Relaxed structures from a DFT study of vanadium (V, which isn't a vacancy) on Ta's site in Ta3N5 (Cmcm)

They can include metastable forms and reference structures, such as a clean host or a free molecule. Learned potentials proposed many of the starting structures, and made any amorphous part.

A periodic cell (N50Ta29V, charge +4), relaxed in r2SCAN with forces of up to 1.24 eV/Å left:
80
Lattice="0 -10.2616 0 0 0 10.2984 -9.6807 -5.1308 0" pbc="T T T"
Ta -7.676 -11.639 0.601
Ta -3.874 -11.628 0.615
Ta -5.802 -6.501 0.616
Ta -1.997 -6.512 0.612
N -3.877 -7.117 0.747
Ta -9.675 -6.517 0.662
N -9.678 -12.228 0.761
N -5.802 -12.246 0.751
N -7.751 -7.113 0.757
N -1.929 -1.984 0.758
N -7.678 -9.801 1.219
N -3.846 -9.788 1.216
N -5.827 -4.657 1.216
N -2.011 -4.669 1.219
N 0 -9.782 1.292
Ta -0.004 -8.132 2.409
Ta -7.657 -8.294 2.536
N -9.68 -7.645 2.54
Ta -2.034 -3.158 2.538
N -7.747 -12.699 2.575
Ta -3.871 -8.275 2.571
N -5.78 -7.585 2.557
N -1.934 -7.56 2.565
Ta -5.827 -3.147 2.574
N -3.902 -2.454 2.564
N -7.728 -9.778 3.934
N -3.867 -9.791 3.924
N -5.825 -4.659 3.926
N -1.927 -4.645 3.929
N -5.821 -12.254 4.398
N -7.709 -7.107 4.351
N -3.856 -7.129 4.391
N -0.004 -7.118 4.392
Ta -9.675 -6.873 4.393
N -1.967 -1.983 4.358
Ta -7.716 -11.62 4.512
Ta -3.893 -11.639 4.53
N -0.008 -9.948 4.531
Ta -5.779 -6.502 4.54
Ta -1.957 -6.477 4.502
Ta -7.703 -8.902 5.789
Ta -3.866 -8.905 5.759
N -9.665 -5.125 5.762
Ta -5.832 -3.771 5.77
Ta -1.987 -3.767 5.794
N -7.797 -13.437 5.925
N -5.798 -8.302 5.919
N -1.88 -8.328 5.929
V -0.021 -8.328 5.916
N -9.677 -8.197 5.922
N -3.883 -3.175 5.909
N -3.851 -10.753 6.366
N -7.725 -10.744 6.369
N -5.812 -5.623 6.37
N -1.978 -5.62 6.36
N -5.805 -12.965 7.711
Ta -3.871 -12.272 7.721
Ta -7.677 -12.246 7.741
N -7.735 -7.838 7.738
N -3.866 -7.838 7.719
N 0 -7.736 7.729
Ta -5.79 -7.144 7.724
N -1.94 -2.702 7.728
Ta -1.989 -7.107 7.753
Ta -9.673 -7.271 7.917
N -9.677 -5.629 9.019
N -3.865 -10.758 9.072
N -7.696 -10.741 9.075
N -5.818 -5.626 9.073
N -1.974 -5.608 9.075
N -7.762 -13.426 9.527
N -9.679 -8.322 9.545
N -5.783 -8.303 9.537
N -1.912 -8.296 9.531
N -3.893 -3.172 9.532
Ta 0 -8.896 9.645
Ta -7.669 -8.901 9.682
Ta -3.859 -8.914 9.67
Ta -5.821 -3.784 9.674
Ta -2.013 -3.768 9.691

A periodic cell (N100Ta59V), relaxed in r2SCAN:
160
Lattice="5.8084 -5.1308 10.2984 5.8084 -5.1308 -10.2984 13.553 5.1308 0" pbc="T T T"
Ta 15.49 -1.367 -9.68
N 13.557 -1.967 -9.533
N 5.807 -4.637 -9.05
Ta 9.676 -3.112 -7.723
Ta 13.546 -3.112 -7.723
N 11.614 -2.425 -7.72
N 15.488 -2.431 -7.719
N 9.672 -4.65 -6.376
N 13.549 -4.646 -6.372
N 15.495 0.481 -6.375
N 5.809 -4.588 -6.306
N 9.665 -1.984 -5.898
N 13.544 -1.968 -5.904
N 21.297 -1.95 -5.904
N 17.423 -1.949 -5.905
Ta 9.686 -6.495 -5.765
Ta 7.717 -1.38 -5.755
Ta 11.6 -1.372 -5.761
Ta 15.478 -1.365 -5.764
Ta 19.359 -1.366 -5.773
V 5.809 -3.873 -4.607
Ta 9.637 -3.762 -4.526
Ta 13.541 -3.76 -4.527
Ta 17.425 -3.747 -4.524
Ta 15.536 1.37 -4.525
N 3.958 -3.197 -4.403
N 7.663 -3.196 -4.401
N 11.601 -3.168 -4.389
N 15.491 -3.163 -4.385
N 19.362 -3.081 -4.386
N 13.57 1.962 -4.387
N 9.674 -5.614 -3.922
N 13.552 -5.612 -3.92
N 7.735 -0.492 -3.919
N 11.609 -0.484 -3.92
N 15.498 -0.482 -3.922
N 19.362 -0.366 -3.909
N 11.62 -7.831 -2.568
Ta 9.687 -7.146 -2.569
Ta 13.561 -7.148 -2.571
N 9.663 -2.716 -2.589
N 13.547 -2.696 -2.577
N 17.428 -2.681 -2.57
N 21.296 -2.682 -2.569
Ta 3.922 -2.039 -2.592
Ta 7.708 -2.039 -2.592
Ta 11.604 -2.025 -2.581
Ta 15.487 -2.014 -2.571
N 11.629 2.435 -2.575
N 15.512 2.414 -2.589
Ta 13.576 3.104 -2.579
N 5.812 -2.685 -2.519
Ta 19.364 -1.997 -2.535
N 9.683 -5.611 -1.223
N 13.558 -5.608 -1.225
N 17.429 -5.607 -1.224
N 21.304 -5.61 -1.224
N 3.885 -0.487 -1.226
N 7.742 -0.487 -1.225
N 11.612 -0.48 -1.223
N 15.486 -0.48 -1.219
N 19.362 -0.47 -1.222
N 9.682 -8.293 -0.757
N 13.557 -8.29 -0.758
N 11.612 -3.153 -0.762
N 15.487 -3.159 -0.76
N 19.36 -3.151 -0.772
N 9.687 1.974 -0.761
N 13.56 1.982 -0.76
N 3.869 -3.158 -0.749
N 7.75 -3.157 -0.749
Ta 11.623 -8.891 -0.613
Ta 9.676 -3.756 -0.617
Ta 13.548 -3.756 -0.617
Ta 17.419 -3.759 -0.612
Ta 21.302 -3.76 -0.614
Ta 5.809 -3.739 -0.624
Ta 7.749 1.361 -0.623
Ta 11.624 1.372 -0.62
Ta 15.495 1.374 -0.617
Ta 9.671 -6.492 0.62
Ta 13.566 -6.494 0.618
Ta 17.43 -6.497 0.619
Ta 3.872 -1.367 0.614
Ta 7.749 -1.369 0.616
Ta 11.617 -1.363 0.621
Ta 15.486 -1.363 0.625
Ta 19.358 -1.354 0.633
Ta 13.555 3.778 0.621
N 11.618 -7.087 0.76
N 15.497 -7.097 0.759
N 5.809 -1.97 0.767
N 9.684 -1.968 0.768
N 13.552 -1.968 0.764
N 17.424 -1.966 0.765
N 21.291 -1.966 0.759
N 11.621 3.167 0.766
N 15.487 3.166 0.769
N 5.807 -4.645 1.236
N 9.676 -4.645 1.228
N 13.554 -4.644 1.226
N 17.428 -4.642 1.227
N 21.291 -4.644 1.226
N 3.874 0.485 1.224
N 7.746 0.485 1.226
N 11.625 0.491 1.23
N 15.482 0.49 1.233
Ta 11.614 -8.191 2.559
N 9.669 -7.556 2.564
N 13.562 -7.554 2.563
Ta 5.809 -3.115 2.58
Ta 9.679 -3.114 2.584
Ta 13.55 -3.114 2.583
Ta 17.42 -3.109 2.582
Ta 21.294 -3.11 2.581
N 3.871 -2.435 2.582
N 7.746 -2.43 2.583
N 11.619 -2.424 2.583
N 15.489 -2.422 2.583
N 19.361 -2.422 2.579
Ta 11.61 2.027 2.577
Ta 15.492 2.028 2.578
N 13.552 2.743 2.601
N 5.819 -4.651 3.934
N 9.678 -4.647 3.931
N 13.56 -4.647 3.93
N 17.417 -4.647 3.927
N 11.628 0.498 3.932
N 15.478 0.496 3.933
N 11.617 -7.06 4.333
N 5.81 -1.971 4.396
N 9.685 -1.965 4.397
N 13.556 -1.967 4.395
N 17.431 -1.964 4.397
N 21.313 -1.983 4.402
Ta 9.709 -6.511 4.543
Ta 7.746 -1.366 4.535
Ta 11.621 -1.359 4.537
Ta 15.491 -1.361 4.538
Ta 19.375 -1.375 4.542
Ta 5.815 -3.764 5.772
Ta 9.688 -3.769 5.767
Ta 13.56 -3.768 5.767
Ta 17.437 -3.761 5.77
Ta 15.49 1.383 5.774
N 3.871 -3.166 5.916
N 7.751 -3.163 5.916
N 11.623 -3.154 5.913
N 15.495 -3.154 5.913
N 9.702 -5.624 6.38
N 11.638 -0.468 6.381
N 15.476 -0.469 6.382
N 19.376 -0.485 6.383
N 9.687 -2.697 7.725
N 13.56 -2.699 7.724
Ta 11.628 -2.015 7.727
Ta 15.499 -2.017 7.726
N 19.375 -0.478 9.079
N 11.623 -3.156 9.537
Ta 9.687 -3.769 9.675

A periodic cell (N100Ta59V, charge +2), relaxed in r2SCAN with forces of up to 0.14 eV/Å left:
160
Lattice="5.8084 -5.1308 10.2984 5.8084 -5.1308 -10.2984 13.553 5.1308 0" pbc="T T T"
Ta 15.485 -1.37 -9.687
N 13.546 -1.952 -9.549
N 5.822 -4.657 -9.02
Ta 9.672 -3.104 -7.73
Ta 13.531 -3.109 -7.735
N 11.609 -2.415 -7.731
N 15.468 -2.431 -7.749
N 9.668 -4.629 -6.376
N 13.54 -4.63 -6.38
N 15.492 0.505 -6.38
N 5.809 -4.727 -6.309
N 17.396 -1.977 -5.958
N 21.333 -1.978 -5.958
Ta 19.363 -1.559 -5.97
N 5.805 -1.972 -5.858
N 13.554 -1.953 -5.921
N 9.69 -1.944 -5.922
Ta 9.689 -6.479 -5.772
Ta 15.481 -1.351 -5.777
Ta 7.784 -1.338 -5.76
Ta 11.626 -1.344 -5.776
N 5.808 -4.957 -4.88
Ta 9.671 -3.74 -4.537
Ta 13.545 -3.747 -4.538
Ta 17.417 -3.718 -4.534
Ta 15.499 1.389 -4.542
V 5.805 -3.277 -4.412
N 3.859 -3.066 -4.387
N 7.755 -3.066 -4.387
N 11.613 -3.144 -4.402
N 15.497 -3.147 -4.396
N 19.367 -2.941 -4.374
N 13.557 1.993 -4.394
N 9.67 -5.597 -3.928
N 13.545 -5.594 -3.928
N 11.621 -0.461 -3.936
N 15.51 -0.465 -3.936
N 7.78 -0.427 -3.921
N 11.619 -7.838 -2.57
Ta 9.701 -7.129 -2.567
Ta 13.553 -7.128 -2.578
N 9.699 -2.681 -2.578
N 13.554 -2.688 -2.587
N 17.408 -2.695 -2.555
N 5.808 -2.636 -2.619
Ta 3.818 -1.975 -2.591
Ta 7.804 -1.976 -2.591
Ta 11.632 -1.994 -2.59
Ta 15.482 -1.999 -2.58
N 11.615 2.45 -2.583
N 15.471 2.45 -2.574
Ta 13.54 3.135 -2.586
N 21.324 -2.697 -2.55
Ta 19.367 -2.14 -2.373
N 19.366 -0.49 -1.346
N 9.699 -5.608 -1.216
N 13.532 -5.605 -1.222
N 17.387 -5.602 -1.226
N 21.336 -5.6 -1.231
N 3.854 -0.458 -1.232
N 7.765 -0.458 -1.231
N 11.628 -0.469 -1.24
N 15.474 -0.474 -1.234
N 13.554 -8.271 -0.756
N 3.881 -3.155 -0.805
N 7.739 -3.154 -0.804
N 15.464 -3.154 -0.759
N 11.609 -3.144 -0.772
N 9.678 1.993 -0.773
N 13.553 1.983 -0.767
N 9.711 -8.284 -0.743
N 19.365 -3.21 -0.747
Ta 11.641 -8.879 -0.597
Ta 9.677 -3.75 -0.623
Ta 13.527 -3.758 -0.62
Ta 17.353 -3.776 -0.602
Ta 21.376 -3.775 -0.601
Ta 5.811 -3.748 -0.647
Ta 7.742 1.393 -0.63
Ta 11.612 1.38 -0.641
Ta 15.493 1.378 -0.638
Ta 9.687 -6.477 0.637
Ta 13.552 -6.481 0.63
Ta 17.417 -6.499 0.621
Ta 7.743 -1.35 0.602
Ta 11.607 -1.366 0.601
Ta 15.48 -1.367 0.611
Ta 3.883 -1.349 0.597
Ta 13.558 3.76 0.593
N 5.814 -1.992 0.716
N 9.671 -1.964 0.743
N 17.425 -1.962 0.738
N 21.305 -1.957 0.747
Ta 19.362 -1.376 0.652
N 11.619 3.171 0.749
N 15.502 3.169 0.741
N 11.619 -7.11 0.798
N 15.478 -7.092 0.762
N 13.545 -1.952 0.752
N 5.814 -4.649 1.165
N 9.678 -4.629 1.224
N 13.537 -4.629 1.224
N 17.397 -4.642 1.228
N 21.317 -4.645 1.228
N 3.89 0.492 1.22
N 7.721 0.495 1.214
N 11.574 0.486 1.205
N 15.529 0.486 1.207
N 3.9 -2.427 2.543
N 19.361 -2.398 2.539
Ta 11.556 1.998 2.53
Ta 15.557 2.001 2.531
N 13.559 2.647 2.516
Ta 11.619 -8.251 2.578
N 9.686 -7.537 2.588
N 13.546 -7.538 2.592
Ta 5.824 -3.106 2.566
Ta 9.678 -3.087 2.572
Ta 13.542 -3.088 2.571
Ta 17.409 -3.096 2.568
Ta 21.306 -3.1 2.565
N 7.741 -2.408 2.561
N 11.612 -2.403 2.568
N 15.487 -2.408 2.565
N 5.81 -4.632 3.903
N 9.683 -4.617 3.918
N 13.543 -4.617 3.919
N 17.433 -4.623 3.915
N 11.617 0.509 3.926
N 15.504 0.508 3.926
N 5.806 -1.962 4.366
N 9.678 -1.931 4.378
N 13.553 -1.932 4.373
N 17.424 -1.949 4.374
N 21.283 -1.947 4.368
Ta 9.638 -6.468 4.537
Ta 7.744 -1.348 4.525
Ta 11.618 -1.338 4.53
Ta 15.482 -1.34 4.53
Ta 19.347 -1.346 4.53
Ta 5.814 -3.739 5.758
Ta 9.679 -3.724 5.758
Ta 13.554 -3.724 5.757
Ta 17.427 -3.741 5.758
Ta 15.504 1.413 5.766
N 3.87 -3.144 5.908
N 7.738 -3.133 5.9
N 11.615 -3.124 5.901
N 15.494 -3.124 5.9
N 9.647 -5.559 6.376
N 19.354 -0.461 6.365
N 11.662 -0.438 6.376
N 15.443 -0.44 6.374
N 9.675 -2.672 7.72
N 13.551 -2.667 7.719
Ta 11.616 -1.993 7.713
Ta 15.485 -1.995 7.711
N 19.369 -0.464 9.082
N 11.614 -3.138 9.528
Ta 9.682 -3.737 9.674

A periodic cell (N100Ta59V, charge +4), relaxed in r2SCAN with forces of up to 0.35 eV/Å left:
160
Lattice="5.8084 -5.1308 10.2984 5.8084 -5.1308 -10.2984 13.553 5.1308 0" pbc="T T T"
Ta 15.486 -1.372 -9.69
N 13.546 -1.952 -9.536
N 5.802 -4.661 -9.04
Ta 9.661 -3.108 -7.704
Ta 13.518 -3.12 -7.733
N 15.467 -2.451 -7.739
N 11.588 -2.422 -7.725
N 13.554 -4.653 -6.381
N 9.704 -4.636 -6.368
N 15.563 0.482 -6.353
N 5.972 -4.638 -6.219
N 17.403 -1.926 -5.95
Ta 19.364 -1.466 -6.016
N 9.656 -1.954 -5.89
N 13.529 -1.974 -5.933
N 21.325 -1.933 -5.944
Ta 9.701 -6.482 -5.763
N 5.75 -2.02 -5.817
Ta 15.452 -1.383 -5.779
Ta 7.755 -1.319 -5.788
Ta 11.607 -1.349 -5.777
V 6.006 -3.553 -4.727
Ta 9.713 -3.754 -4.517
Ta 13.552 -3.765 -4.538
Ta 17.431 -3.69 -4.527
Ta 15.332 1.338 -4.497
N 7.73 -3.195 -4.384
N 11.621 -3.153 -4.403
N 15.501 -3.163 -4.407
N 19.362 -2.835 -4.402
N 13.497 1.939 -4.382
N 17.551 1.07 -4.159
N 7.742 -0.47 -3.953
N 18.333 0.169 -3.963
N 9.702 -5.61 -3.926
N 13.551 -5.613 -3.927
N 11.575 -0.473 -3.937
N 15.259 -0.521 -3.937
N 15.572 2.465 -2.699
N 11.614 -7.847 -2.573
Ta 9.682 -7.142 -2.571
Ta 13.55 -7.137 -2.579
N 9.674 -2.69 -2.598
N 13.543 -2.72 -2.584
N 17.398 -2.725 -2.555
N 21.293 -2.68 -2.553
N 5.776 -2.598 -2.627
Ta 7.713 -1.976 -2.573
Ta 11.606 -2.001 -2.586
Ta 15.452 -2.017 -2.578
N 11.616 2.488 -2.581
Ta 13.557 3.141 -2.588
Ta 3.912 -1.843 -2.468
Ta 19.328 -2.092 -2.383
N 19.368 -0.466 -1.321
N 9.681 -5.606 -1.229
N 13.534 -5.606 -1.22
N 17.379 -5.598 -1.217
N 21.317 -5.593 -1.219
N 7.732 -0.456 -1.242
N 11.635 -0.458 -1.247
N 15.538 -0.476 -1.241
N 3.891 -0.435 -1.196
N 9.697 -8.284 -0.754
N 13.551 -8.272 -0.757
N 19.355 -3.183 -0.756
N 3.876 -3.13 -0.757
N 7.731 -3.144 -0.796
N 11.602 -3.134 -0.771
N 9.68 1.992 -0.776
N 13.587 1.991 -0.805
Ta 5.81 -3.729 -0.662
N 15.461 -3.147 -0.743
Ta 11.62 1.392 -0.651
Ta 11.635 -8.864 -0.62
Ta 13.523 -3.751 -0.623
Ta 17.358 -3.769 -0.596
Ta 21.351 -3.76 -0.597
Ta 9.673 -3.74 -0.646
Ta 7.738 1.398 -0.631
Ta 15.52 1.366 -0.636
Ta 9.676 -6.466 0.606
Ta 13.539 -6.469 0.621
Ta 17.422 -6.487 0.631
Ta 15.492 -1.369 0.615
Ta 7.736 -1.343 0.6
Ta 11.618 -1.349 0.595
Ta 13.56 3.761 0.563
N 5.81 -1.977 0.738
N 9.672 -1.948 0.729
Ta 3.874 -1.361 0.669
Ta 19.373 -1.363 0.662
N 11.611 -7.112 0.783
N 15.47 -7.097 0.768
N 17.438 -1.958 0.763
N 21.306 -1.963 0.761
N 13.552 -1.945 0.751
N 11.629 3.173 0.753
N 15.491 3.175 0.767
N 5.825 -4.638 1.17
N 9.684 -4.618 1.21
N 13.523 -4.626 1.227
N 17.408 -4.636 1.239
N 21.304 -4.646 1.237
N 3.857 0.498 1.238
N 7.717 0.496 1.209
N 11.6 0.502 1.199
N 15.509 0.499 1.198
Ta 11.627 -8.276 2.543
Ta 9.688 -3.057 2.528
Ta 11.549 2 2.543
N 9.695 -7.562 2.573
N 13.521 -7.542 2.6
Ta 5.846 -3.115 2.559
Ta 13.536 -3.073 2.562
Ta 17.41 -3.088 2.581
Ta 21.323 -3.136 2.587
N 3.898 -2.439 2.554
N 7.749 -2.399 2.561
N 11.612 -2.379 2.563
N 15.486 -2.401 2.574
N 19.388 -2.402 2.573
Ta 15.551 2.004 2.552
N 13.557 2.705 2.567
N 5.852 -4.653 3.901
N 9.657 -4.602 3.877
N 13.51 -4.626 3.907
N 17.398 -4.624 3.922
N 11.616 0.516 3.929
N 15.472 0.523 3.929
Ta 9.654 -6.395 4.396
N 5.814 -1.991 4.379
N 9.685 -2.002 4.413
N 13.544 -1.954 4.386
N 17.428 -1.933 4.39
N 21.347 -2.027 4.472
Ta 7.749 -1.367 4.529
Ta 19.366 -1.355 4.515
Ta 11.62 -1.331 4.541
Ta 15.476 -1.326 4.536
Ta 5.812 -3.752 5.761
Ta 17.362 -3.756 5.764
Ta 9.68 -3.737 5.79
Ta 13.534 -3.731 5.769
Ta 15.484 1.443 5.774
N 3.86 -3.157 5.909
N 7.742 -3.167 5.914
N 11.606 -3.138 5.915
N 15.465 -3.113 5.908
N 9.692 -5.691 6.278
N 19.356 -0.485 6.352
N 11.681 -0.426 6.375
N 15.418 -0.419 6.373
N 9.676 -2.707 7.716
N 13.541 -2.672 7.72
Ta 11.619 -1.979 7.72
Ta 15.481 -1.972 7.716
N 19.392 -0.46 9.067
N 11.611 -3.127 9.537
Ta 9.683 -3.684 9.725

A periodic cell (N100Ta59V, charge -2, atomic moments summing to 1.8 μB), relaxed in r2SCAN with forces of up to 0.13 eV/Å left:
160
Lattice="5.8084 -5.1308 10.2984 5.8084 -5.1308 -10.2984 13.553 5.1308 0" pbc="T T T"
Ta 15.488 -1.362 -9.682
N 13.554 -1.966 -9.541
N 5.806 -4.644 -9.084
Ta 9.68 -3.109 -7.726
Ta 13.556 -3.106 -7.727
N 11.622 -2.424 -7.729
N 15.491 -2.421 -7.724
N 5.806 -4.63 -6.407
N 9.672 -4.642 -6.379
N 13.549 -4.646 -6.377
N 15.5 0.488 -6.377
N 9.687 -1.971 -5.917
N 13.557 -1.969 -5.911
N 17.431 -1.96 -5.905
N 21.29 -1.958 -5.907
Ta 9.671 -6.487 -5.766
Ta 11.616 -1.374 -5.765
Ta 15.497 -1.356 -5.764
Ta 7.729 -1.396 -5.744
Ta 19.361 -1.288 -5.706
V 5.809 -3.729 -4.603
Ta 13.549 -3.756 -4.533
Ta 17.432 -3.753 -4.531
Ta 9.649 -3.746 -4.525
Ta 15.527 1.386 -4.525
N 11.616 -3.154 -4.39
N 15.488 -3.158 -4.387
N 19.362 -3.188 -4.384
N 3.883 -3.14 -4.391
N 7.74 -3.137 -4.394
N 13.558 1.974 -4.39
N 9.666 -5.607 -3.925
N 13.551 -5.611 -3.925
N 7.741 -0.482 -3.907
N 11.62 -0.481 -3.921
N 15.505 -0.476 -3.924
N 19.366 -0.471 -3.912
N 11.619 -7.824 -2.577
Ta 9.682 -7.14 -2.577
Ta 13.558 -7.149 -2.574
N 9.688 -2.714 -2.569
N 13.556 -2.704 -2.573
N 17.427 -2.687 -2.577
N 21.298 -2.686 -2.578
Ta 3.911 -2.047 -2.6
Ta 7.719 -2.047 -2.601
Ta 11.616 -2.026 -2.577
Ta 15.495 -2.012 -2.578
Ta 19.365 -1.966 -2.622
N 11.62 2.426 -2.573
N 15.489 2.417 -2.569
Ta 13.566 3.106 -2.574
N 5.813 -2.669 -2.508
N 9.686 -5.61 -1.225
N 13.559 -5.611 -1.227
N 17.434 -5.609 -1.23
N 21.298 -5.609 -1.228
N 3.871 -0.487 -1.225
N 7.754 -0.487 -1.224
N 11.615 -0.485 -1.225
N 15.486 -0.479 -1.224
N 19.361 -0.477 -1.21
N 9.679 -8.29 -0.765
N 13.555 -8.293 -0.764
N 3.869 -3.163 -0.751
N 7.755 -3.163 -0.75
N 11.624 -3.158 -0.755
N 15.493 -3.157 -0.761
N 19.361 -3.154 -0.755
N 9.682 1.972 -0.761
N 13.55 1.97 -0.757
Ta 11.614 -8.895 -0.615
Ta 5.811 -3.755 -0.639
Ta 9.683 -3.759 -0.617
Ta 13.56 -3.761 -0.617
Ta 17.439 -3.752 -0.625
Ta 21.285 -3.75 -0.625
Ta 7.748 1.36 -0.624
Ta 11.618 1.367 -0.615
Ta 15.491 1.374 -0.616
Ta 9.688 -6.505 0.62
Ta 13.549 -6.506 0.621
Ta 17.426 -6.496 0.613
Ta 3.873 -1.369 0.61
Ta 7.75 -1.37 0.61
Ta 11.619 -1.366 0.622
Ta 15.488 -1.362 0.62
Ta 19.362 -1.355 0.62
Ta 13.552 3.767 0.625
N 11.617 -7.095 0.748
N 15.492 -7.098 0.755
N 5.811 -1.962 0.761
N 9.686 -1.97 0.768
N 13.555 -1.97 0.766
N 17.424 -1.965 0.763
N 21.295 -1.966 0.759
N 11.614 3.164 0.76
N 15.488 3.164 0.762
N 9.685 -4.652 1.227
N 13.554 -4.652 1.226
N 5.808 -4.642 1.239
N 17.426 -4.645 1.224
N 21.291 -4.643 1.223
N 3.874 0.485 1.224
N 7.749 0.485 1.225
N 11.617 0.486 1.229
N 15.483 0.486 1.229
Ta 11.613 -8.244 2.611
N 9.676 -7.561 2.571
N 13.559 -7.559 2.571
Ta 5.8 -3.111 2.571
Ta 9.674 -3.123 2.582
Ta 13.551 -3.124 2.583
Ta 17.422 -3.113 2.574
Ta 21.294 -3.109 2.575
N 3.869 -2.427 2.577
N 7.745 -2.432 2.578
N 11.617 -2.439 2.578
N 15.487 -2.432 2.576
N 19.357 -2.431 2.577
Ta 11.627 2.031 2.584
Ta 15.471 2.031 2.583
N 13.55 2.692 2.562
N 9.664 -4.651 3.932
N 13.569 -4.651 3.932
N 5.807 -4.647 3.929
N 17.427 -4.649 3.925
N 11.613 0.486 3.924
N 15.491 0.487 3.925
N 11.618 -7.047 4.352
N 5.804 -1.964 4.392
N 9.68 -1.964 4.388
N 13.554 -1.962 4.388
N 17.425 -1.968 4.388
N 21.295 -1.971 4.384
Ta 7.739 -1.367 4.53
Ta 11.616 -1.366 4.532
Ta 15.491 -1.365 4.533
Ta 19.366 -1.371 4.536
Ta 9.698 -6.525 4.556
Ta 5.809 -3.76 5.767
Ta 9.683 -3.774 5.76
Ta 13.559 -3.774 5.76
Ta 17.437 -3.76 5.767
Ta 15.484 1.377 5.768
N 3.874 -3.159 5.91
N 7.749 -3.162 5.911
N 11.62 -3.165 5.909
N 15.492 -3.162 5.911
N 9.697 -5.614 6.391
N 11.613 -0.481 6.371
N 15.499 -0.48 6.373
N 19.368 -0.481 6.378
N 9.685 -2.695 7.723
N 13.558 -2.696 7.723
Ta 11.624 -2.018 7.721
Ta 15.496 -2.017 7.723
N 19.364 -0.485 9.068
N 11.62 -3.162 9.534
Ta 9.682 -3.772 9.674

A periodic cell (N100Ta59V, charge -3, atomic moments summing to 2.6 μB), relaxed in r2SCAN:
160
Lattice="5.8084 -5.1308 10.2984 5.8084 -5.1308 -10.2984 13.553 5.1308 0" pbc="T T T"
Ta 15.487 -1.36 -9.681
N 13.554 -1.963 -9.543
N 5.805 -4.64 -9.088
Ta 9.68 -3.106 -7.729
Ta 13.556 -3.103 -7.73
N 11.623 -2.421 -7.726
N 15.492 -2.421 -7.724
N 5.806 -4.629 -6.417
N 9.676 -4.641 -6.382
N 13.551 -4.644 -6.381
N 15.496 0.49 -6.379
N 9.689 -1.968 -5.914
N 13.557 -1.964 -5.911
N 17.43 -1.956 -5.908
N 21.291 -1.954 -5.91
Ta 9.673 -6.485 -5.769
Ta 11.616 -1.371 -5.766
Ta 15.497 -1.354 -5.765
Ta 7.729 -1.397 -5.745
Ta 19.361 -1.283 -5.71
V 5.809 -3.73 -4.598
Ta 13.551 -3.754 -4.537
Ta 17.432 -3.752 -4.535
Ta 9.648 -3.741 -4.529
Ta 15.524 1.391 -4.527
N 11.617 -3.156 -4.395
N 15.487 -3.158 -4.394
N 19.361 -3.192 -4.39
N 3.882 -3.139 -4.393
N 7.738 -3.136 -4.397
N 13.555 1.972 -4.389
N 9.669 -5.604 -3.929
N 13.55 -5.608 -3.927
N 7.745 -0.476 -3.908
N 11.62 -0.48 -3.921
N 15.502 -0.474 -3.926
N 19.365 -0.472 -3.912
N 11.617 -7.82 -2.585
Ta 9.68 -7.139 -2.58
Ta 13.556 -7.146 -2.575
N 9.687 -2.713 -2.575
N 13.554 -2.7 -2.58
N 17.423 -2.688 -2.585
N 21.298 -2.686 -2.585
Ta 3.909 -2.044 -2.601
Ta 7.719 -2.044 -2.601
Ta 11.614 -2.026 -2.577
Ta 15.494 -2.011 -2.579
Ta 19.363 -1.97 -2.624
N 11.617 2.432 -2.577
N 15.485 2.422 -2.573
Ta 13.563 3.111 -2.571
N 5.811 -2.665 -2.521
N 9.686 -5.61 -1.228
N 13.559 -5.611 -1.229
N 17.43 -5.607 -1.228
N 21.298 -5.607 -1.227
N 3.87 -0.483 -1.226
N 7.755 -0.483 -1.225
N 11.615 -0.485 -1.226
N 15.482 -0.48 -1.226
N 19.36 -0.477 -1.213
N 9.678 -8.287 -0.772
N 13.555 -8.29 -0.769
N 3.866 -3.163 -0.755
N 7.755 -3.163 -0.754
N 11.623 -3.158 -0.759
N 15.492 -3.155 -0.767
N 19.36 -3.156 -0.763
N 9.681 1.972 -0.764
N 13.549 1.969 -0.759
Ta 11.612 -8.886 -0.616
Ta 5.812 -3.754 -0.646
Ta 9.685 -3.759 -0.617
Ta 13.56 -3.759 -0.621
Ta 17.439 -3.746 -0.625
Ta 21.283 -3.745 -0.628
Ta 7.746 1.364 -0.625
Ta 11.617 1.369 -0.619
Ta 15.49 1.375 -0.618
Ta 9.689 -6.505 0.621
Ta 13.546 -6.505 0.623
Ta 17.423 -6.494 0.614
Ta 3.874 -1.367 0.608
Ta 7.75 -1.369 0.608
Ta 11.62 -1.371 0.622
Ta 15.488 -1.366 0.62
Ta 19.362 -1.361 0.618
Ta 13.55 3.77 0.624
N 11.618 -7.092 0.744
N 15.493 -7.096 0.754
N 5.811 -1.959 0.76
N 9.684 -1.968 0.768
N 13.554 -1.969 0.766
N 17.423 -1.965 0.762
N 21.297 -1.966 0.758
N 11.614 3.167 0.756
N 15.488 3.168 0.759
N 5.807 -4.642 1.232
N 9.688 -4.649 1.228
N 13.555 -4.647 1.224
N 17.427 -4.641 1.223
N 21.29 -4.64 1.222
N 3.875 0.488 1.222
N 7.75 0.488 1.224
N 11.616 0.485 1.224
N 15.485 0.486 1.226
Ta 11.614 -8.239 2.611
N 9.675 -7.556 2.575
N 13.562 -7.554 2.574
Ta 5.801 -3.111 2.564
Ta 9.677 -3.119 2.582
Ta 13.554 -3.12 2.582
Ta 17.425 -3.107 2.572
Ta 21.296 -3.105 2.572
N 3.871 -2.427 2.576
N 7.745 -2.431 2.578
N 11.618 -2.436 2.582
N 15.488 -2.428 2.58
N 19.358 -2.427 2.581
Ta 11.628 2.032 2.577
Ta 15.472 2.034 2.577
N 13.55 2.687 2.558
N 5.807 -4.646 3.924
N 9.663 -4.649 3.932
N 13.571 -4.648 3.931
N 17.427 -4.646 3.923
N 11.613 0.488 3.918
N 15.493 0.488 3.92
N 11.618 -7.044 4.36
N 5.806 -1.961 4.389
N 9.681 -1.958 4.388
N 13.552 -1.957 4.392
N 17.423 -1.965 4.393
N 21.291 -1.968 4.389
Ta 7.74 -1.365 4.529
Ta 11.615 -1.362 4.532
Ta 15.489 -1.363 4.533
Ta 19.364 -1.369 4.535
Ta 9.696 -6.527 4.554
Ta 5.807 -3.759 5.762
Ta 9.682 -3.77 5.757
Ta 13.558 -3.769 5.757
Ta 17.435 -3.76 5.765
Ta 15.484 1.377 5.763
N 3.874 -3.16 5.903
N 7.747 -3.16 5.906
N 11.619 -3.163 5.908
N 15.492 -3.161 5.911
N 9.689 -5.608 6.39
N 11.611 -0.479 6.372
N 15.496 -0.479 6.374
N 19.365 -0.478 6.378
N 9.683 -2.688 7.719
N 13.555 -2.689 7.721
Ta 11.62 -2.013 7.724
Ta 15.493 -2.014 7.725
N 19.362 -0.481 9.067
N 11.62 -3.16 9.531
Ta 9.681 -3.767 9.671
